Calculations on SnCu3 (P6_3/mmc, hexagonal) ((11-20)-plane biaxial strain: +3%, cell clamped out of plane) with LDA yield a calculated band gap of 0.00 eV. In experiments on unstrained SnCu3 (Cmcm), the band gap is 0 eV (metallic, no gap).

Calculations on CdZn2Rh6Ba3 (C2/m, monoclinic) with HISS yield a calculated band gap of 0.00 eV.

Calculations on cadmium diarsenide (I4_122, tetragonal) with PET-MAD-S 1.6 (machine-learned potential) yield a mean lattice thermal conductivity at 300 K of 3.109 W/(m K), a lattice thermal conductivity across the c axis at 300 K of 2.472 W/(m K), a lattice thermal conductivity along the c axis at 300 K of 4.384 W/(m K) and a mean lattice thermal conductivity at 300 K with a single isotope of each element of 3.128 W/(m K).

Calculations on Sn2Ir2Mg (P-3m1, trigonal) with MACE-MPA-0 (machine-learned potential) yield an energy of formation of -0.33 eV per atom.

Calculations on TeP2O6F2 (P-3, trigonal) ((0001)-plane biaxial strain: +1%) with r2SCANh yield a calculated band gap of 4.94 eV.

With PBEsol, we obtain for ordered Mg0.25Hg0.25Zn0.5Te (R3m, rhombohedral) (remark: doubtful: two programs disagree under PBEsol) a lattice thermal conductivity along the c axis at 300 K of 0.983 W/(m K).

Calculations on VTiTa3N5 (P3m1, trigonal) with MACE-MPA-0 (machine-learned potential) yield a shear modulus (Hill average) of 116.9 GPa, a Young's modulus (Hill average) of 310.7 GPa, an elastic constant C11 of 562.1 GPa, an elastic constant C12 of 211.2 GPa, an elastic constant C13 of 138.7 GPa and an elastic constant C33 of 624.8 GPa.

Calculations on MnBaKCsBr6 (P3m1, trigonal) with SCAN+rVV10 yield a net moment of 0.50 μB per atom.

With r2SCAN, we obtain for HZnOF (Pnma, orthorhombic) (under +4.5% shear between [100] and [010]) (remark: without LO-TO splitting) a top optical phonon of 3688 cm⁻¹.

Calculations on cubic perovskite NbCaO3 (Pm-3m, cubic) with HSE06 yield a lowest optical phonon at the zone centre (negative if imaginary) of -82.43 cm⁻¹.

Calculations on Pd2ScZn2 (C2/m, monoclinic) with PET-MAD-S 1.6 (machine-learned potential) (remark: doubtful: the cell is unstable against strain in DFT) yield a bulk modulus of 86 GPa.

With PBEsol, we obtain for calcite-type gallium orthoborate (under uniaxial strain of -1.6% in the [0001] direction) an energy relative to the unstrained cell of 1.779 meV/atom and a uniaxial stress, positive in tension of -3.777 GPa.

Calculations on ScYLa2O8 (Cm, monoclinic) with LDA (remark: doubtful) yield a mean electron mass of 3.31 electron masses.

With B3LYP, we obtain for Cu2HgSnTe4 (I-42m) a calculated smallest direct gap of 0.618 eV.

Calculations on CsScGeBr6 (P312) (at 2 GPa) with SevenNet-0 (machine-learned potential) yield a volume of 34.8 Å³ per atom.

With r2SCAN+SOC, we obtain for Mo4Si2CN (P-3m1, trigonal) an energy of formation of -0.11 eV per atom.

Calculations on ScLiK2I2Br4 (I4/m, tetragonal) ((110)-plane biaxial strain: +1.5%) with r2SCAN+rVV10 yield a calculated band gap of 3.24 eV.

With HSE06, we obtain for InAu2Pd (P4/mmm, tetragonal) (remark: doubtful: it includes the strain energy of another functional's geometry) an energy of formation of -0.38 eV per atom.

With PBEsol, we obtain for In4Al4PAs7 (R3m) a volume of 25.1 Å³ per atom.

Calculations on BiLi2NaI6 (R3, rhombohedral) ((0001)-plane biaxial strain: +1.5%) with PBEsol yield a lowest optical phonon at the zone centre (negative if imaginary) of 37.18 cm⁻¹, a mean electronic relative permittivity of 5.153, a long-wavelength refractive index (mean over directions) of 2.270 and a birefringence (extraordinary less ordinary index) of -0.025.

With GFN1-xTB (tight binding), we obtain for ordered In0.375Ga0.625P (R3m, rhombohedral) a volume of 23.6 Å³ per atom.

Calculations on Be2Ge2BiSb3 (C2, monoclinic) (keeping the Be2Si2BiSb3 lattice) with HISS yield a calculated smallest direct gap of 0.953 eV.

Calculations on Ni2ZrMg (P4/mmm, tetragonal) with GAM yield a lowest optical phonon at the zone centre (negative if imaginary) of 141.9 cm⁻¹.

With MACE-MPA-0+D3(BJ) (machine-learned potential), we obtain for AlIn2BAs4 (Amm2, orthorhombic) a lowest optical phonon at the zone centre (negative if imaginary) of 48.12 cm⁻¹.

With r2SCAN+D4, we obtain for CuNaC2 (P4/mmm, tetragonal) a volume of 16.8 Å³ per atom.

With PET-OMat-S (machine-learned potential), we obtain for PdRuSc2 (P4/mmm, tetragonal) a volume of 17.3 Å³ per atom.

With PET-OMAD-S (machine-learned potential), we obtain for zinc-blende magnesium selenide (F-43m, cubic) a volume of 26.2 Å³ per atom.

Calculations on MgHfAg4 (Cmmm) (at 3 GPa) with HSE06 (remark: without LO-TO splitting) yield a top optical phonon of 239 cm⁻¹.

With PBEsol, we obtain for RbMgBiBr6 (P312) an elastic constant C33 of 10.92 GPa, an elastic constant C44 of 5.46 GPa, a Poisson's ratio (Hill average) of 0.327, a longitudinal speed of sound in a polycrystal of 2.196 km/s, a transverse speed of sound in a polycrystal of 1.113 km/s and an elastic Debye temperature of 111.5 K.

Calculations on ordered In0.75Al0.25P0.75As0.25 (Amm2, orthorhombic) with HSE06 yield a calculated band gap of 1.68 eV.

With PET-OMat-S (machine-learned potential), we obtain for ordered ZrTiGe0.5Si0.5 (P4mm, tetragonal) ((001)-plane biaxial strain: +2%) a volume of 18.5 Å³ per atom.

With HSE06, we obtain for GaK4I5 (I4, tetragonal) (remark: doubtful: it includes the strain energy of another functional's geometry) an energy of formation of -1.43 eV per atom.